Simulation summary

When unstrained PdTe (P63/mmc) is measured, the volume is 21.17 Å³/atom (diffraction). According to LDA, kotulskite (PdTe) [P63/mmc] (+2.4% uniaxial strain along [1-100]) has a volume of 20.5 A^3/atom.

At the r2SCAN+rVV10 level, L12 Fe3Al [Pm-3m] shows a volume of 12.0 A^3/atom.

According to r2SCAN+SOC, BaMgAl [I4/mmm] (+1% uniaxial strain along [110]) has a volume of 32.2 A^3/atom.

According to r2SCAN, CsRbZn2P2 [P-3m1] has a volume of 27.3 A^3/atom.

According to r2SCAN, FeNiPd7 [Fmm2] has a volume of 14.2 A^3/atom.

Measurements on unstrained SnS (Pnma) find a volume of 24.31 Å³/atom (diffraction). According to PET-OMat-S (machine-learned potential), herzenbergite (SnS) (-2.25% biaxial strain in the (001) plane) has a volume of 25.4 A^3/atom.

Experiment gives Al2O3 (C2/m) a volume of 9.37 Å³/atom (diffraction). At the PET-OMAD-S (machine-learned potential) level, θ-Al2O3 [C2/m] shows a volume of 9.4 A^3/atom.

According to LDA, HgZnSe2 [Pmc2_1] has a volume of 24.7 A^3/atom.

At the HSEsol level, Ti3AlC [Pm-3m] (+0.75% uniaxial strain along [110]) shows a volume of 14.0 A^3/atom.

According to rMS-RPBEl, Ti6ZnSb2 [P-62m] has a volume of 18.0 A^3/atom.

According to PBEsol, Al4NAs2Sb [I-4] has a volume of 20.1 A^3/atom.

Experimentally, CuAlS2 (I-42d) at ambient pressure has a volume of 18.57 Å³/atom (diffraction). According to PBEsol, CuAu-ordered CuAlS2 (at 6 GPa) has a volume of 17.0 A^3/atom.

At the r2SCAN level, Mg2CdO3 [P-3m1] shows a volume of 10.5 A^3/atom.

According to PBEsol, In3GaO6 [R3] has a volume of 11.9 A^3/atom.

At the LDA level, CaYSeS [R3m] shows a volume of 21.8 A^3/atom.

In the lab, ZrPt3 (Pm-3m) shows a volume of 15.88 Å³/atom (diffraction). At the PBEsol level, cubic ZrPt3 shows a volume of 15.9 A^3/atom.